Computed values

crystal  symmetry  case  method  remark  volume [Å³ per atom]  experimental value
SnGe  No. 44  +3.6% [010] uniaxial strain  GFN1-xTB (tight binding)  -  28.6  -
Ir4MgO8  No. 160  -  MACE-MPA-0 (machine-learned potential)  -  12.7  -
Ti4AlN3  P63/mmc  -  DFT (LDA)  -  10.9  volume = 11.33 Å³/atom (diffraction)
Cd4TeSSe2  No. 156  under biaxial strain of -3% in the (0001) plane  Stillinger-Weber (force field)  -  27.2  -
AlSc2N3  No. 164  +1% [11-20] uniaxial strain  PET-MAD-S 1.6 (machine-learned potential)  -  10.3  -
HgSnSe2  No. 187  -  rev-vdW-DF2  -  36.1  -
NaCl-type CdTe  -  -  DFT (LDA)  -  25.9  CdTe (F-43m): volume = 34.01 Å³/atom (diffraction)
SnZnO3  No. 13  under biaxial strain of -1% in the (001) plane  DFT-r2SCAN  -  11.0  -
α-Li2O  -  at p = 12 GPa  rigid-ion Morse (force field)  -  7.6  Li2O (Fm-3m) at ambient pressure: volume = 8.19 Å³/atom (diffraction)
Ag2SrSi2  No. 139  at p = 1 GPa  DFT (LDA)  -  18.9  Ag2SrSi2 (I4/mmm) at ambient pressure: volume = 20.11 Å³/atom (diffraction)
CoO  No. 119  -  PBE+U  -  12.3  CoO (Fm-3m): volume = 9.68 Å³/atom (diffraction)
α-quartz SiO2  No. 154  under biaxial strain of -1.2% in the (0001) plane  DFT-PBE  -  13.1  unstrained SiO2 (P3221): volume = 12.56 Å³/atom (298 K, diffraction)
NbRhCoAg  Pmmm  +2% biaxial strain in the (001) plane  PET-MAD-S 1.6 (machine-learned potential)  -  14.6  -
TaNi2  I4/mmm  -  EAM (force field)  doubtful: it relaxed to a cell whose proportions differ from the given one's by over 8%  12.7  volume = 13.11 Å³/atom (diffraction)
BiCuSe2  No. 156  -  DFT-PBEsol  -  26.0  -
Ta2WC3  C2/m  -  SevenNet-l3i5 (machine-learned potential)  -  11.0  -
GaScIn2O6  No. 146  -1.6% [11-20] uniaxial strain  DFT-PBE  -  12.0  -
Pd4CaSrAs4  No. 12  -  DFT-PBEsol  -  19.0  -
Bi2Sn2Ni3  No. 12  -  PET-OMat-S (machine-learned potential)  -  19.7  -
C  No. 227  under biaxial strain of -1.5% in the (001) plane  CHGNet 0.3.0+D3(BJ) (machine-learned potential)  -  5.5  unstrained C (Fd-3m): volume = 5.67 Å³/atom (313 K, diffraction)
CsCl-type RuTi  -  at p = 1.5 GPa  DFT (LDA)  -  13.7  RuTi (Pm-3m) at ambient pressure: volume = 14.47 Å³/atom (diffraction)
TaVC2  No. 166  +2.25% [0001] uniaxial strain  DFT-PBE  -  10.3  -
Mg3SSeTe  No. 156  -0.5% [11-20] uniaxial strain  CHGNet 0.3.0 (machine-learned potential)  -  27.8  -
AlGaN2  No. 156  P3m1 site ordering, fraction of unlike pairs = 33%  DFT-PBE  -  11.2  -